Benchmark for Cu3V4S8 (Cm)

### Volume
| source | value | notes |
|---|---|---|
| r2SCAN | 16.84 Å³/atom | calculated |
| lab | 16.02 Å³/atom | diffraction |